First-principles data

r2SCAN gives AgCaF3 (space group R3c, rhombohedral) a magnetic moment per atom of 0.0 Bohr magnetons per atom.
r2SCAN+rVV10 predicts that RbSc3S4 (space group P63/mmc) has a rigidity modulus of 42 GPa and an E of 106 GPa.
r2SCAN predicts that Sc2AlN (space group C2/c) has a volume of 16 Å³/atom.
r2SCAN+rVV10 predicts that Sr3Pb2Bi2Te2S6 (space group P-3m1) has a volume of 29 Å³/atom.
HSE06 predicts that CdSb2 (space group I4122, tetragonal) has a calculated electronic band gap of 0.4 eV.
r2SCAN, averaged at 300 K, over all directions gives Sr2CdZnS4 (space group I-42m) an avg. mh* of 1.86 m_e.
HSE06 predicts that In4Se3 (space group Pnnm) has a calculated direct band gap of 0.62 eV and a calculated energy gap including spin-orbit interaction of 0.59 eV. In experiments on In4Se3 (Pnnm), the band gap is 0.64 eV (orthorhombic, direct) and the band gap is 0.62 eV (optical measurement).
r2SCAN predicts that Hf3Se2 (space group P63/mmc) has a ⟨γ⟩_Wulff of 1.54 J/m2, an area fraction of the dominant facet family in the Wulff shape of 36 %, a flatness of the equilibrium crystal shape of 1.107, an equilibrium crystal shape (ECS) elongation of 1, a sphericity Ψ of the equilibrium particle shape of 0.94 and an energy of formation for a particle 5 nanometres in size of -0.845 eV per atom.
HSE06, as a correction to r2SCAN+rVV10 predicts that a (0001)-oriented beta-arsenic(III) telluride surface (space group R-3m, rhombohedral) (against: water) has a HSE06-calculated ionization energy (IE) of 4.44 eV and an electron affinity (EA) from the HSE06 hybrid functional of 4.16 eV.
HSE06 predicts that SrTiB2O6 (space group R-3, rhombohedral) has a calculated electronic band gap of 4.9 eV.
PBEsol gives a (101)-oriented Pb2GaSb surface (space group I-42d, tetragonal) a surface formation energy of 0.4 J/m2.
r2SCAN+rVV10 predicts that Va(Br)× in Cs3As2Br9 (cesium arsenic bromide) (space group P-3m1, trigonal) has a total magnetic moment difference (cell with one vacancy minus perfect cell) of 1 μ_B.
r2SCAN, against HSE06's band edges gives C(i) in Bi6Ca4O13 (space group Amm2, orthorhombic) a donor ionization energy of 0.45 eV and a distance of the deepest charge transition level from the closer band edge of 0.81 eV.
r2SCAN gives Sn4Cu8Sr3 (space group P63mc, hexagonal) a compression modulus of 68 GPa.
r2SCAN gives a (02-23)-oriented Al3Mn4Ti2 surface (space group P-3m1, trigonal) a vacuum work function of 3.7 eV.
HSE06 gives PdY2BaO5 (space group P4/mbm, tetragonal) a magnetic moment per atom of 0.0 Bohr magnetons per atom.
r2SCAN gives a (116)-oriented ZnPt7Sr2P3 surface (space group I-4m2, tetragonal) a vacuum work function of 4.1 eV.
r2SCAN gives orthorhombic BaSi2 (space group Pnma) a compression modulus of 34 GPa. In experiments on BaSi2 (Pnma), the bulk modulus is 27.94 GPa (powder, high-pressure X-ray diffraction).
r2SCAN+rVV10 gives a (041) slab of LaGe (lanthanum monogermanide) (space group Cmcm, orthorhombic) a surface formation energy of 1.1 J/m2.
HSE06 with spin-orbit coupling where it matters, over all directions gives Ca2Sb2O7 (calcium pyroantimonate) (space group Fd-3m, cubic) an average electron effective mass of 0.31 m_e.
r2SCAN gives CuRh4Sc3 (space group R-3m, rhombohedral) a compression modulus of 158 GPa.
r2SCAN predicts that LiTbS2 (space group R-3m) has an average electron effective mass of 0.45 m_e.
r2SCAN predicts that a (011)-oriented Ga3Hf10Sb3 surface (space group Fmm2, orthorhombic) has a surface formation energy of 1.7 J/m2.
r2SCAN gives ZnIn4P4S (space group R3m) an electronic dielectric permittivity εel (r2SCAN meta-GGA) of 8.71.